Calculated properties

When orthorhombic MoAg2 (Immm, No. 71) (in the unit cell of MoPt2) is calculated with DFT-PBEsol, the net magnetic moment μ is 0.18 μB/atom.
We ran LDA+U on TiSiO4 (I-4) (on the lattice of GeSiO4) (remark: doubtful) and found that its hole effective mass (harmonic mean over directions) is 4.499 m₀.
We ran PBE+D3 on rhombohedral LiNO3 (lithium nitrate) (R-3c, No. 167) and found that its volume is 9.8 Å^3/atom.
Experiment gives unstrained Ir (Fm-3m) a volume of 14.15 Å³/atom (diffraction). We ran DFT-PBE on Ir (iridium) (+3.6% uniaxial strain parallel to [001]) and found that its volume is 14.7 Å^3/atom.
As measured, unstrained ZnTe (F-43m) has a volume of 28.22 Å³/atom (diffraction). When ZnTe (F-43m) (-0.8% biaxial strain in the (001) plane) is calculated with PBE+D3(BJ), the volume is 28.4 Å^3/atom.
We ran PET-OMAD-S (machine-learned potential) on NiAs-type nickel monoantimonide and found that its B_0 is 114 GPa.
When tetragonal AlB3N4 (P-4m2, No. 115) (-2.25% (100) biaxial strain, out-of-plane dimension fixed) is calculated with PBE+D3(BJ), the strain energy is 20.27 meV atom⁻¹ and the avg. in-plane stress (+ = tension) is -21.51 GPa.
We ran revPBE on TiN (titanium(III) nitride) (in the unit cell of HfN) and found that its electronic DOS in a window of about ±0.2 eV centered on the Fermi energy is 0.554 states/eV per atom and its mean Fermi velocity ⟨v_F⟩ is 5.710 10⁵ m/s.
When CuAu-ordered Ga0.5Al0.5As (-3.6% uniaxial strain parallel to [001]) is calculated with GFN1-xTB (tight binding), the volume is 22.6 Å^3/atom.
When cubic PdAuCu6 (Fm-3m, No. 225) is calculated with PET-OMAD-S (machine-learned potential), the heat of formation is -0.08 eV atom⁻¹.
In experiments on SrF2 (Fm-3m), the highest zone-centre phonon is 383 cm⁻¹ (fluorite, 300 K). We ran DFT-PBEsol on cubic strontium difluoride (remark: without LO-TO splitting) and found that its maximum zone-center phonon frequency (no LO-TO splitting) is 285 1/cm.
We ran DFT-PBEsol on B2 RuGa (in the unit cell of RuAl) and found that its average nearest-neighbour interatomic distance is 2.577 Å and its avg. NN distance at the Ga site (8 neighbors) is 2.577 Å.
We ran DFT-PBEsol on rhombohedral Ca2PI (R-3m, No. 166) ((11-20)-plane biaxial strain: -0.8%) and found that its strain along the (11-20) plane normal is 0.448 %.
When gamma-TiCu (P4/nmm, No. 129) is calculated with DFT-PBEsol, the in-plane ρ_0 × λ (⊥ c) is 9.414 10⁻¹⁶ Ω m² and the ρλ along the c-axis is 13.83 10⁻¹⁶ Ω m².
When tetragonal CaZnO2 (I41/amd, No. 141) is calculated with SevenNet-0 (machine-learned potential), the minimum optical phonon frequency ω_min at the Γ point (imaginary modes negative) is -117.4 1/cm.
We ran MACE-MPA-0 (machine-learned potential) on RuCuAl2 (P4/mmm) and found that its B_0 is 161 GPa.
We ran DFT-PBEsol on tetragonal GaAl2P2Sb (I-4m2, No. 119) and found that its CBM effective mass is 0.36 m₀.
We ran HSE06@PBE on hexagonal LiNbO2 (lithium niobite) (P63/mmc, No. 194) (under 16 GPa pressure) and found that its calculated lowest direct bandgap is 2.537 eV.
When hcp titanium (under 12 GPa pressure) is calculated with DFT-PBE, the ρλ along the c-axis is 8.930 10⁻¹⁶ Ω m².
As measured, Mo0.5Ru0.5 (alloy) has a band gap of 0 eV (a metal, no gap). We ran DFT (LDA) on rhombohedral RuMo (R-3m, No. 166) and found that its calculated band-gap energy is 0.00 eV.
When rhombohedral ordered GaP0.5As0.5 (R-3m, No. 166) (in the unit cell of Al2PAs) is calculated with MACE-MPA-0 (machine-learned potential), the c44 is 62.26 GPa, the polycrystalline Poisson's ratio ν (Hill average) is 0.310, the polycrystalline longitudinal elastic wave velocity v_l is 5.318 km s⁻¹, the polycrystalline shear wave velocity is 2.789 km s⁻¹ and the elastic Debye temperature θ_D is 359.8 K.
When alpha-zirconium (P63/mmc, No. 194) is calculated with DFT-r2SCAN (remark: doubtful), the mean Fermi velocity ⟨v_F⟩ is 3.529 10⁵ m/s.
Measurements on Ag3Mg (Pm-3m) find a volume of 17.34 Å³/atom (diffraction). We ran DFT-r2SCAN on L12 Ag3Mg (Pm-3m, No. 221) and found that its volume is 17.5 Å^3/atom.
We ran DFT-PBEsol on rhombohedral ordered Mg0.5Cd0.5Se (R-3m, No. 166) and found that its G_VRH is 36.21 GPa, its VRH Young's modulus is 92.22 GPa, its c11 is 117.5 GPa, its c12 is 41.18 GPa and its c13 is 45.10 GPa.